First-principles data

| Crystal | Space group | experiment | Theory | Result |
|---|---|---|---|---|
| V2WO6 | P42/mnm | ordered moment 0.9 μB (for V, neutron powder diffraction) | DFT-r2SCAN | maximum local magnetic moment 1.42 μ_B; μ0M 0.00 T; magnetic energy difference ΔE = E_other − EFM (lowest-energy other order) -25 meV per magnetic atom |
| NiZr2S4 | #166 | - | r2SCAN+rVV10 | formation energy from the elements -1.50 eV atom⁻¹ |